Computed values

hexagonal Pt5La (#191), (0001) in-plane biaxial strain of -3% | PBE | mean atomic volume 18.4 Å³/atom; vs lab value: unstrained Pt5La (P6/mmm): volume 18.42 Å³/atom (diffraction)